DFT results

formula, symmetry, system, theory, remark, result, experiment
In4Sb3I3, "P2/m, monoclinic", -0.75% (001) biaxial strain, PET-MAD-S 1.6 (machine-learned potential), -, volume 34.4 Å³ per atom, -
CuBiSbCl, "P3m1, trigonal", -, PBE+D3(BJ), -, volume 29.4 Å³ per atom, -
CdHgBe3Se5, "Imm2, orthorhombic", -, GGA-PBE, -, mean electron effective mass 0.14 electron masses, -
InBSb2, P-4m2, +1.5% uniaxial strain along [001], GGA-PBEsol, -, "energy relative to the unstrained cell 1.258 meV/atom; uniaxial stress, positive in tension 1.067 GPa", -
CrPS4, "C2/m, monoclinic", ↑↓↑↓ spin stacking of (110) planes, rev-vdW-DF2, -, density 2.957 g/cm³; mean distance to the nearest neighbour 2.116 Å, CrPS4 (C2): density = 2.88 g/cm³ (directly measured density)
Au3Bi3In2Sn, P3m1, +3% biaxial strain in the (0001) plane, GGA-PBE, -, strain normal to the (0001) plane -3.884 %, -
Ba2SnTiO6, P4mm, -, GGA-PBE, -, energy relative to the P4/mmm structure -14.57 meV/atom, -
SnSi2O6, C222, +1.5% biaxial strain in the (001) plane, HSE06@PBE, -, theoretical smallest direct gap 5.171 eV, -
Mg5Zn2O7, C2/m, -, rigid-ion Morse (force field), -, shear modulus (Hill average) 104.2 GPa; Young's modulus (Hill average) 260.5 GPa; Poisson's ratio (Hill average) 0.251; longitudinal speed of sound in a polycrystal 8.247 km/s; transverse speed of sound in a polycrystal 4.758 km/s; elastic Debye temperature 745.5 K, -
HfMoSi2, "Pmm2, orthorhombic", -, r²SCAN, -, density 8.556 g/cm³; mean distance to the nearest neighbour 2.632 Å; lattice constant a 3.203 Å; lattice constant b 4.072 Å; lattice constant c 4.919 Å; mean distance from the Hf site to its 12 nearest neighbours 2.893 Å, -
Co9PtNi2, "P4/mmm, tetragonal", +1.5% (001) biaxial strain, GGA-PBEsol, -, net magnetic moment 1.36 μB per atom, -
Co4HfZrSi4, "C2/m, monoclinic", -1% (100) biaxial strain, GGA-PBE, -, longest distance from Si to its first shell of neighbours 2.346 Å; strain normal to the (100) plane 0.762 %, -
ZrSi2O6, "C2, monoclinic", uniaxial [010] strain of +2.4%, GGA-PBEsol, -, volume 16.0 Å³ per atom, -
CsTiOSe, Pmm2, -, MACE-MPA-0 (machine-learned potential), doubtful: it relaxed to a cell whose proportions differ from the given one's by over 8%, formation energy -1.61 eV per atom, -
hcp Pb, -, -, GGA-PBE, -, theoretical band gap 0.00 eV, "Pb (phase not stated): band gap = 0 eV (a metal, no gap)"
Sc2BiAl3O9, "Cmmm, orthorhombic", -, GGA-PBE, -, density 5.685 g/cm³; mean distance to the nearest neighbour 1.936 Å; lattice constant a 5.236 Å; lattice constant b 15.82 Å; lattice constant c 3.693 Å; mean distance from the Bi site to its 20 nearest neighbours 2.894 Å, -
KNaH4N2, "Pm, monoclinic", -, HSE06@PBE, -, theoretical band gap 3.18 eV, -
Bi8Te9, "R-3m, rhombohedral", "(0001) biaxial strain, ε∥ = +2%, ε⊥ = 0", r2SCAN+D3(BJ), -, "energy relative to the unstrained cell 7.602 meV/atom; mean in-plane stress, positive in tension 1.665 GPa", -
PrVO3, "Pm-3m, cubic", -, SCAN, -, largest spin moment on one atom 2.170 μB, "PrVO3 (P21/c): ordered moment = 1.62 μB (single crystal, for Pr, 10 K, single-crystal neutron diffraction)"
La4Cr2Os4O19, "I222, orthorhombic", -, PBE+U, -, net magnetic moment 0.00 μB per atom, -
PbSi3C2Ge2, "Cm, monoclinic", -0.5% (001) biaxial strain, GFN1-xTB (tight binding), -, density of states within about 0.2 eV of the Fermi level 0.188 states/eV per atom, -
B3 CaS, -, -, revPBE+D3(BJ), -, energy relative to the rocksalt structure 407.3 meV/atom, -
TiWO5, "Pmc21, orthorhombic", -, PET-OMAD-S (machine-learned potential), without LO-TO splitting, highest zone-center phonon frequency 1032 cm⁻¹, -
La2SSe2, "P-6m2, hexagonal", -2.4% (10-10) biaxial strain, PET-MAD-S 1.6+D3(BJ) (machine-learned potential), -, lowest optical phonon at the zone centre (negative if imaginary) -59.53 cm⁻¹, -